Computed values

Formula	Symmetry	System	Method	Remark	Result	experiment
HgZn₂STe₂	Imm2, orthorhombic	-	r²SCAN	-	calculated bandgap energy 0.6 eV	-
Sr2AlTaO6	P4/mmm	-	PBEsol	-	bulk modulus B0 181 GPa	-
AlCu₂Au	Pmmm, orthorhombic	-	HSE06	doubtful: it includes the strain energy of another functional's geometry	ΔHf -0.2 eV per atom	-
AlAg	Pm, monoclinic	-	LDA	-	volume 16 Å^3/atom	AlAg (R-3m): volume = 17.18 Å³/atom (diffraction)
Ga₂Al₃Sb₂As₃	Cm, monoclinic	-	HISS	-	calculated minimum vertical band gap 1.932 eV	-
SOCl₂	P2₁/m, monoclinic	under 4 GPa pressure	r²SCAN	-	calculated bandgap energy 3.1 eV	-
AlGa₃AsSb₂P	Pm, monoclinic	-	HSEsol	-	calculated bandgap energy 0.9 eV	-
K₂S₂O₅	P2₁/m, monoclinic	ε_biax = -2.25% in the (001) plane	r²SCAN	-	volume 17 Å^3/atom	unstrained K2S2O5 (P21/m): volume = 17.50 Å³/atom (diffraction)
RaRbF₆	Pm3̄, cubic	-	mBEEF	-	average DOS within approximately ±0.2 eV of the Fermi level 1.396 states/eV per atom	-
Ga₂AlZr	P4/mmm, tetragonal	-	BEEF-vdW	-	lowest zone-centre optic mode frequency (negative when imaginary) 109.4 1/cm	-
AuBaSi₂Ge	I4mm, tetragonal	-	r²SCAN	-	average DOS within approximately ±0.2 eV of the Fermi level 0.223 states/eV per atom; orientationally averaged unscreened plasma frequency 4.949 eV; basal-plane Drude plasma energy ħω_p 5.865 eV; c-axis Drude plasma frequency 2.163 eV; bulk resistivity × MFP, directional mean 19.76 10⁻¹⁶ Ω m²; resistivity–mean free path product in the basal plane 14.39 10⁻¹⁶ Ω m²	-
K2ZnO2	I4/mmm	-	PET-OMat-S (machine-learned potential)	-	volume 21 Å^3/atom	-